Calculated properties

At the r²SCAN+SOC level, the (100) surface of HfZrN (hafnium zirconium nitride) [Pmn2$_1$, No. 31] (8.2 Å thin film) shows a density of states within about 0.2 eV of the Fermi level of 0.707 states/eV per atom.
At the PET-OMAD-S (machine-learned potential) level, the (10-11) surface of Ga3Ge2 [R-3m] (5.3 Å film) shows a surface energy of 0.41 J/m².
At the GGA-PBE level, the (001) surface of YTaO$_4$ (yttrium tantalum oxide) [P2$_1$/c, No. 14] (11.3 Å thin film) shows an electron affinity of 2.28 eV.
According to HSE06@PBE, a 2D form of PtTe$_2$ (platinum telluride) has an electron affinity of 3.92 eV.
According to GGA-PBEsol, the (110) surface of PbSn$_4$Se$_5$ (lead tin selenide) [I4/mmm, No. 139] (12.0 Å thin film) has an electron affinity of 3.70 eV.
At the GGA-PBE level, Ti$_2$Mo$_2$CN [I-4m2, No. 119] shows a lattice constant a of 4.237 Å and a lattice constant c of 8.528 Å.
According to r²SCAN+SOC, a neutral missing Pb atom in ordered Sn$_{0.5}$Ge$_{1.5}$Pb [I-4m2, No. 119] (30 atoms/cell) (remark: doubtful) has a density of states within about 0.4 eV of the Fermi level of 0.301 states/eV per atom.
At the PBE+D4 level, a 2D form of AlBr$_3$ (aluminum bromide) [C2/m, No. 12] (thickness 1 layer) shows a computed smallest direct gap of 4.054 eV.
According to MACE-MPA-0 (machine-learned potential), the (010) surface of CoNiB (cobalt nickel boride) [Ima2, No. 46] (4.9 Å thin film) has a surface energy of 2.94 J/m².
According to mBJ, N at the O position in ZnO (zinc oxide) [Imm2, No. 44] (-4.5% equibiaxial strain parallel to (110), N doping level 12.5%) (remark: doubtful) has a net spin moment of the cell of 1 μB.
At the optB86b-vdW level, Sn at the Mo position in MoC (molybdenum carbide) [P6$_3$/mmc, No. 194] (site fraction 1/18) (remark: doubtful: it includes the strain energy of another functional's geometry) shows a substitution energy of 4.32 eV.
At the GGA-PBEsol level, the NiAs-type NiBi(10-10) surface [P6$_3$/mmc, No. 194] (10.7 Å thin film) shows a surface energy of 0.87 J/m².
At the GGA-PBEsol level, a (101) film of CoSn2 (about 8 Å thick, with Bi for the outermost Sn) shows a mean distance to the nearest neighbour of 2.597 Å, a height between the outermost atoms of 7.038 Å and a distance from a replaced site to the nearest atom of the rest of the film of 2.733 Å.
According to GGA-PBE, Pt$_5$InP (platinum indium phosphide) [P4/mmm, No. 123] has a density of states within about 0.4 eV of the Fermi level of 0.253 states/eV per atom.
According to PBE+SOC, a sheet of CdCl2 [R-3m] (1 layer) has a computed smallest direct gap of 3.923 eV. In the lab, bulk CdCl2 (R-3m) shows a band gap of 6.4 eV (single crystal, near-normal-incidence reflectance).
At the DFT-LDA level, a neutral Sb interstitial in GeBiSb3Te7 [P3m1] (36-atom cell) shows a computed gap between filled and empty levels of 0.000 eV.
According to HSE06@PBE, a 2D form of ordered In$_{0.5}$Ga$_{0.5}$Se$_{0.5}$Te$_{0.5}$ [R3m, No. 160] (layer count 2) has a computed band gap of 0.87 eV.
At the HSEsol level, Bi substituting for Ti in a sheet of ZrTiP2Cl2 (1 in 6) (remark: doubtful) shows an ionization potential of 6.07 eV.
At the GGA-PBEsol level, Sn at the In position in ordered YSc$_{0.5}$In$_{0.5}$N$_2$ [I-4m2, No. 119] (site fraction 1/4) shows a lattice constant a of 4.741 Å, a lattice constant c of 9.370 Å, a mean distance from the doped site to its 6 nearest neighbours of 2.321 Å and a change in volume per atom of -0.025 %.
According to optB88-vdW, GeSi3 [P2/m] has a volume of 21.2 Å³ per atom.
At the PW91 level, a 2D form of Ga$_6$Te$_3$SeS$_2$ (remark: doubtful) shows an electron affinity of 4.07 eV.
At the HSE03 level, a sheet of HfNI [R-3m] (1 layer) shows an electron affinity of 3.82 eV.
At the PBE+D3(BJ) level, In$_3$Al$_3$P$_3$SbAs$_2$ [Pm, No. 6] shows a computed band gap of 0.00 eV.
According to DFT-LDA, the ordered Ge$_{0.5}$Sn$_{0.5}$S$_{0.5}$Te$_{0.5}$(11-20) surface [R3m, No. 160] (8.3 Å thin film) (remark: doubtful: it includes the strain energy of another functional's geometry) has a surface energy of 0.38 J/m².
At the DFT-LDA level, the (100) surface of SnSi3 [Pmma] (8.0 Å film, hydrogen-capped) shows a computed band gap of 0.68 eV.
At the PET-OMat-S (machine-learned potential) level, a neutral missing Ru atom in intermetallic Ru$_2$Pt [Immm, No. 71] (platinum-rich, 27 atoms/cell) shows a defect formation energy of 2.27 eV.
At the DFT-LDA level, the (010) surface of TiPdSi2 [P21/m] (7.0 Å film) shows a density of states within about 0.2 eV of the Fermi level of 0.601 states/eV per atom.
According to SCAN, Al at the Ge position (next to 2 Ge, 2 Pd and 4 Pt) in Pt$_3$PdGe$_2$Si$_2$ [Pm, No. 6] (12.5% Al doping) has a density of states within about 0.4 eV of the Fermi level of 0.251 states/eV per atom.
At the GGA-PBE level, a neutral W antisite on the Zr site in intermetallic ZrW$_2$ [I4$_1$/amd, No. 141] (biaxially strained by -2.4% in the (001) plane, cell of 24 atoms) shows a density of states within about 0.4 eV of the Fermi level of 0.503 states/eV per atom.
According to HSE06@PBE, the (110) surface of orthorhombic tridymite (SiO2) [C2221] (13.2 Å film) has an electron affinity of 4.42 eV. In experiments on SiO2 (amorphous), the electron affinity is 0.9 eV (298 K).
According to LAK, NaNCO [R3m, No. 160] has a computed smallest direct gap of 5.015 eV.
At the GGA-PBEsol level, InGa$_2$PAs$_2$ [I-4m2, No. 119] shows a mean electron mass of 0.03 electron masses.